PoCl$_{2}$ [P4/mmm], Pmmm initial structure / HISS / atomic volume 27.3 Å^3/atom [measured: PoCl2 (Pmmm): volume = 23.77 Å³/atom (diffraction)]
Nb$_{3}$ZrSi$_{2}$Sn$_{2}$ [P-6m2] / r2SCAN / atomic volume 19.8 Å^3/atom
V$_{6}$TeSe [P3] / MACE-MPA-0 (machine-learned potential) / atomic volume 13.9 Å^3/atom
MgYPd$_{5}$AsP [P4mm] / PBEsol / atomic volume 16.0 Å^3/atom
In4Al2NAs5 [P3m1], at 1.5 GPa / PBEsol / atomic volume 23.5 Å^3/atom
Ag$_{2}$Cu$_{3}$ [R-3m] / PET-OMat-S (machine-learned potential) / atomic volume 14.4 Å^3/atom
PdCoSn$_{6}$ [R-3] / MACE-MPA-0 (machine-learned potential) / atomic volume 23.9 Å^3/atom
Ba$_{2}$CoCuN [P4/mmm] / MS0 / atomic volume 22.8 Å^3/atom
rutile iridium oxide / HSE06 / atomic volume 10.4 Å^3/atom [measured: volume = 10.68 Å³/atom (diffraction)]
HfMoS$_{2}$Te$_{2}$ [P3m1] / r2SCAN+D3(BJ) / atomic volume 23.5 Å^3/atom
Sr$_{2}$CdGeN [P2$_{1}$/m], -2% equibiaxial strain in (001) / r2SCAN+D3(BJ) / atomic volume 23.9 Å^3/atom
Lu$_{2}$Ni$_{8}$ZnAu [P-4m2] / PBEsol / atomic volume 13.0 Å^3/atom
Ca3MgGe4O12 [Pm] / rigid-ion Morse (force field) / atomic volume 10.3 Å^3/atom
Zr$_{8}$Cu$_{2}$AsP [P4/m] / SevenNet-l3i5 (machine-learned potential) / atomic volume 19.3 Å^3/atom
Au2InSn [Pm], Pm order with 0% unlike pairs / r2SCAN / atomic volume 23.1 Å^3/atom
Sn2MgO3 [Pmn21], +2% biaxial strain in the (001) plane / r2SCAN / atomic volume 19.6 Å^3/atom
HgAlNO [Pmma] / PBEsol / atomic volume 15.8 Å^3/atom
AgSe [I4/m] / PBEsol / atomic volume 23.8 Å^3/atom
phosphorus (P) [Pa-3], under 1.5 GPa / rev-vdW-DF2 / atomic volume 14.4 Å^3/atom [measured: P (Cmce) at ambient pressure: volume = 19.03 Å³/atom (293 K, diffraction)]
La$_{3}$B$_{2}$C$_{2}$N$_{2}$ [C2/m], +1% equibiaxial strain in (100) / CHGNet 0.3.0 (machine-learned potential) / atomic volume 16.3 Å^3/atom
NiRhCu$_{6}$ [P4/mmm] / PET-OMat-S (machine-learned potential) / atomic volume 12.0 Å^3/atom
LaLuAl2O6 [P4/mmm], at 6 GPa / PET-OMAD-S (machine-learned potential) / atomic volume 10.1 Å^3/atom
Sn$_{4}$HgSe$_{5}$ [I4/mmm] / PBEsol / atomic volume 25.6 Å^3/atom
VCoSi [P-62m] / MACE-MPA-0 (machine-learned potential) / atomic volume 12.0 Å^3/atom [measured: VCoSi (Pnma): volume = 12.23 Å³/atom (293 K, diffraction)]
Ba$_{2}$In$_{5}$Al$_{3}$ [P-4m2], -0.75% equibiaxial strain in (001) / r2SCAN / atomic volume 27.2 Å^3/atom
Ni$_{5}$Ag$_{3}$ [Cmmm] / SevenNet-0 (machine-learned potential) / atomic volume 13.4 Å^3/atom
Ti6Nb3FeRu2 [Cmmm], -3% uniaxial strain along [100] / MACE-MPA-0 (machine-learned potential) / atomic volume 15.8 Å^3/atom
BaSrLaTaO$_{6}$ [Cm], under uniaxial strain of -1.5% in the [001] direction / r2SCAN / atomic volume 15.6 Å^3/atom
IrCu$_{11}$ [P-62m], +3% equibiaxial strain in (11-20) / PET-OMat-S (machine-learned potential) / atomic volume 12.5 Å^3/atom
RbMgCrCl$_{6}$ [P312], treated as non-magnetic / PBEsol / atomic volume 27.3 Å^3/atom
Mg$_{2}$Zn$_{2}$SSe$_{3}$ [P-42$_{1}$m] / MS-B86bl / atomic volume 24.3 Å^3/atom
Mg$_{5}$Zn [Amm2], +3% equibiaxial strain in (100) / HSE06 / atomic volume 22.2 Å^3/atom